In the lab, InGa3N4 (alloy, P63mc) shows a band gap of 2.55 eV (film, 105 nm, 295 K, optical transmission). InGa3N4 [P-4m2] ([100] axis strained uniaxially by +0.75%) was studied in DFT-HSE06, where its calculated min. direct gap equals 2.006 eV.

Mg3ZnSe4 [R-3m] (pressurized to 2.5 GPa) was studied in RS-DDH, where its calculated min. direct gap equals 2.300 eV.